{"compound": "Co1 Sn2 Y1", "space_group": "No. 11", "method": "r2SCAN", "largest site-resolved magnetic moment [Bohr magnetons]": 1.13, "saturation magnetization [T]": 0.00, "Fermi-level spin polarization magnitude [%]": 0.00, "energy by which FM order is favored over the best competing order [meV per magnetic atom]": -59.7}
{"compound": "ordered Sr₀.₂₅Ca₀.₇₅HfO₃", "space_group": "No. 146", "method": "r2SCAN", "ρ_calc [g/cc]": 7.01, "formation energy with respect to competing phases [meV per atom]": 21, "cohesive energy Ec [eV atom⁻¹]": 7.01}
{"compound": "B1 O4 Ta1", "space_group": "No. 141", "method": "r2SCAN", "electronic dielectric permittivity εel (r2SCAN meta-GGA)": 4.78}
{"compound": "As1 La1 Se4 Sr4", "space_group": "No. 87", "method": "r2SCAN+rVV10", "atomic volume [Å³/atom]": 30.2}
{"compound": "Ag1 Au2 Ga2 O6 Sc1", "space_group": "No. 12", "method": "r2SCAN", "enthalpy of formation [eV atom⁻¹]": -1.72}
{"compound": "Ba1 Ir1 O3", "space_group": "No. 62", "method": "r2SCAN", "magnetic moment [μ_B/atom]": 0.00, "experiment": "Ba1 Ir1 O3 (9R, C2/m): saturation moment per atom 0.006 μB (single crystal, weak ferromagnetism, approximate, below Tc)"}
{"compound": "CuScS2", "space_group": "P3m1", "method": "HSE06", "calculated band gap [eV]": 1.86, "experiment": "band gap 2.05 eV (powder, diffuse reflection spectroscopy)"}
{"compound": "VO₂(B)", "method": "r2SCAN", "saturation magnetization [T]": 0.34, "energy by which FM order is favored over the best competing order [meV per magnetic atom]": 10}
{"compound": "Zr2Ge3", "space_group": "Pmmn", "system": "(110) surface", "method": "r2SCAN", "work function Φ [eV]": 4.09}
{"compound": "TaNbC", "space_group": "Pnma", "method": "r2SCAN", "ρ_calc [g/cc]": 11.35, "formation energy with respect to competing phases [meV per atom]": 10, "cohesive energy Ec [eV atom⁻¹]": 7.98, "density of states at the Fermi energy [per eV per atom]": 0.25}
{"compound": "Ca1 Cu9 In2", "space_group": "No. 127", "method": "r2SCAN", "ρ_calc [g/cc]": 8.00, "formation energy with respect to competing phases [meV per atom]": 33, "cohesive energy Ec [eV atom⁻¹]": 3.61, "density of states at the Fermi energy [per eV per atom]": 0.36}
{"compound": "Sc5Te4Se4", "space_group": "R3m", "method": "r2SCAN+rVV10", "shear modulus G [GPa]": 25, "Young's modulus [GPa]": 63}
{"compound": "Al3 Ga5 Ge1 O14", "space_group": "No. 146", "method": "r2SCAN", "magnetic moment [μ_B/atom]": 0.00}
{"compound": "H1 Mg1 P1", "space_group": "No. 5", "method": "HSE06", "calculated band gap [eV]": 2.87}
{"compound": "Ca5 Pt2", "space_group": "No. 166", "method": "r2SCAN", "shear modulus G [GPa]": 8, "Young's modulus [GPa]": 21}
{"compound": "Cu3Be8Si", "space_group": "P3m1", "system": "(0001) surface", "method": "r2SCAN", "surface formation energy [J m-2]": 1.23}
{"compound": "K1 Te3 W3", "space_group": "No. 62", "method": "r2SCAN+rVV10", "shear modulus G [GPa]": 12, "Young's modulus [GPa]": 33}
{"compound": "ordered Mg₁.₅Hg₀.₅SCl₂", "space_group": "No. 12", "method": "r2SCAN", "enthalpy of formation [eV atom⁻¹]": -1.67}
{"compound": "TiMoGa6", "space_group": "Cmcm", "method": "r2SCAN", "enthalpy of formation [eV atom⁻¹]": -0.19}
{"compound": "As1 Ba1 Cu1", "space_group": "No. 198", "method": "revTPSS", "magnetic moment [μ_B/atom]": 0.00}
{"compound": "Hf3 N1 Si3 Ta1 W1", "space_group": "No. 182", "method": "r2SCAN", "ρ_calc [g/cc]": 12.28, "formation energy with respect to competing phases [meV per atom]": -11, "cohesive energy Ec [eV atom⁻¹]": 6.98, "density of states at the Fermi energy [per eV per atom]": 0.59}
{"compound": "Ag1 Mo1 S4 V1", "space_group": "No. 51", "method": "r2SCAN+rVV10", "ρ_calc [g/cc]": 4.83, "cohesive energy Ec [eV atom⁻¹]": 4.63}
{"compound": "As24 Cd1 Ge16 Mn1 P8 Zn14", "space_group": "No. 1", "method": "r2SCAN", "atomic volume [Å³/atom]": 22.1}
{"compound": "orthorhombic LaGaO3", "space_group": "Pnma", "method": "r2SCAN+U", "calculated smallest direct band-gap energy Eg,dir [eV]": 4.51, "experiment": "band gap 4.4 eV (orthorhombic perovskite)"}
{"compound": "Ba3 La1 Sb2", "space_group": "No. 71", "method": "r2SCAN+rVV10", "magnetic moment [μ_B/atom]": 0.00}
{"compound": "Br2 Cl1 F1 Zn2", "space_group": "No. 36", "method": "HSE06", "magnetic moment [μ_B/atom]": 0.00}
{"compound": "Mo3Ru", "space_group": "Pm-3n", "method": "r2SCAN", "enthalpy of formation [eV atom⁻¹]": 0.05}
{"compound": "Be5 N4 Ti1", "space_group": "No. 160", "method": "r2SCAN", "calculated band gap [eV]": 1.30}
{"compound": "O52 Si27", "space_group": "No. 5", "method": "HSE06", "calculated band gap [eV]": 5.72}
{"compound": "Cl6 Cu2 Re1", "space_group": "No. 14", "method": "r2SCAN+rVV10", "largest site-resolved magnetic moment [Bohr magnetons]": 1.72, "saturation magnetization [T]": 0.00, "energy by which FM order is favored over the best competing order [meV per magnetic atom]": -20.8}
{"compound": "ordered Ba₀.₅Ca₀.₅Mg₂N₂", "space_group": "No. 164", "method": "DD-r2SCANH with spin-orbit coupling", "offset of the lowest direct gap above the band gap computed with DD-r²SCANH [eV]": 0.35}
{"compound": "Bi3Sb2S2", "space_group": "R-3m", "method": "r2SCAN+rVV10", "enthalpy of formation [eV atom⁻¹]": -0.01}